DFT results

1T-SnSe₂ (P3̄m1) was studied in HSE, where its computed min. direct gap equals 1.550 eV. Measurements on it find a smallest direct gap of 1.62 eV (CdI2 type (C6), direct transition, optical absorption). rhombohedral ScY₂LaO₆ (R3) (-1% uniaxial strain along [11-20]) was studied in GGA-PBE, where its strain energy equals 0.815 meV/atom and its σ (uniaxial, tension positive) equals -1.732 GPa. Within r²SCAN, berlinite-type GaPO₄ is found to have a computed min. direct gap of 5.461 eV. In experiments on GaPO4 (P3121), the band gap is 7.1 eV. Within SevenNet-0 (machine-learned potential), Al₂MgO₄ spinel (Fd3̄m) is found to have a cell volume per atom of 9.7 Å3/atom. Measurements on it find a volume of 9.45 Å³/atom (diffraction). wurtzite HgTe (P6₃mc) (-0.75% biaxial strain in the (11-20) plane) was studied in Stillinger-Weber (force field), where its cell volume per atom equals 33.5 Å3/atom. In the lab, unstrained HgTe (F-43m) shows a volume of 33.85 Å³/atom (diffraction). Within PET-MAD-S 1.6 (machine-learned potential), orthorhombic LaPt₂GeGa (Pmm2) is found to have a minimum optical phonon frequency ω_min at the Γ point (imaginary modes negative) of 41.32 cm^-1. Within LDA, HfWTi2O8 (Pmmm) (remark: doubtful: it includes the strain energy of another functional's geometry) is found to have a ΔH_f of -3.19 eV atom⁻¹. orthorhombic Ag₂S (Cmcm) (-0.5% biaxial strain in the (001) plane) was studied in r²SCAN, where its strain energy equals 0.346 meV/atom and its average in-plane stress (tensile positive) equals -0.522 GPa.